| Crystal | Space group | System | Theory | Remark | Result | lab value |
|---|---|---|---|---|---|---|
| LaCdAg3Si2 | Amm2 | - | DFT-PBEsol | - | average volume per atom 18.9 Å³ per atom | - |
| KTlC2O6 | R-3 | - | WC | doubtful | hole effective mass (harmonic mean over directions) 3.289 m_0 | - |
| Co2PtNi3 | R-3m | - | MACE-MPA-0 (machine-learned potential) | - | average volume per atom 11.8 Å³ per atom | - |
| Y2LuHf3Ir6 | Immm | - | rVV10+SOC | - | ΔH_f -0.82 eV/atom | - |
| ZnN6 | C2 | - | DFT (LDA) | - | hole effective mass (harmonic mean over directions) 1.708 m_0 | - |
| Li2CdSiS2Se2 | Fmm2 | - | DD-RSH-CAM | - | photon energy at which the absorption coefficient reaches 10 μm⁻¹ 4.579 eV; R(589 nm) 14.20 %; refractive index n (λ = 589 nm) 2.209; extinction coefficient at 589 nm 0.000; refractive index n (λ = 193 nm) 2.720; extinction coefficient at 193 nm 1.052 | - |
| 1T-TiTe2 | P-3m1 | +1% uniaxial strain along [11-20] | HSE06+D3(BJ) | - | calculated band gap E_g 0.00 eV | unstrained TiTe2 (P-3m1): band gap 0 eV (metallic, no gap) |
| CHN | I4mm | at 2 GPa | DFT (LDA) | - | calculated band gap E_g 6.31 eV | - |
| AlIn2Ga2N5 | Immm | - | DFT (r2SCAN) | doubtful | CBM effective mass 0.26 m_0 | - |
| Ga5NPAs3 | Cm | - | DFT (r2SCAN) | - | ΔH_f -0.38 eV/atom | - |
| Ta3Ru | P4/mmm | +1.5% biaxial strain in the (001) plane | optPBE-vdW | - | calculated band gap E_g 0.00 eV | - |
| Mg2In3 | R-3m | - | DFT-PBEsol | - | average volume per atom 23.4 Å³ per atom | - |
| Li3AsO4 (lithium orthoarsenate) | P-43n | -3% biaxial strain in the (001) plane | PBE0-1/3 | - | calculated band gap E_g 7.73 eV | - |
| Ca2TiO4 | I4/mmm | - | DFT (r2SCAN) | - | average volume per atom 12.5 Å³ per atom | - |
| Cu2HgSiSeS2Te | Cm | +3% uniaxial strain along [001], other dimensions held | hybrid DFT (HSE06) | - | calculated band gap E_g 1.11 eV | - |
| SrZnF4 | I4_1/a | +0.5% biaxial strain in the (100) plane | CHGNet 0.3.0 (machine-learned potential) | - | E(ε) − E(0) 0.089 meV/atom; average in-plane stress (tensile positive) 0.273 GPa | - |